Computed values

GaGeO3 (space group P-31m); r²SCAN (remark: doubtful); lattice thermal conductivity along the c axis at 300 K 22.41 W/(m K)
2H-WS2 (space group P63/mmc); rVV10 (remark: doubtful: two programs disagree under rVV10); lattice thermal conductivity along the c axis at 300 K 3.340 W/(m K) [measured: thermal conductivity = 2.9 W/(m K) (along c, 295 K, frequency-domain thermoreflectance)]
GeSi2 (space group I41/amd), +1% uniaxial strain along [100]; GGA-PBEsol (remark: doubtful: two programs disagree under PBEsol); lattice thermal conductivity along the c axis at 300 K 40.35 W/(m K)
WTe2 (space group R3m); r2SCAN+rVV10 (remark: doubtful); lattice thermal conductivity along the c axis at 300 K 1.752 W/(m K)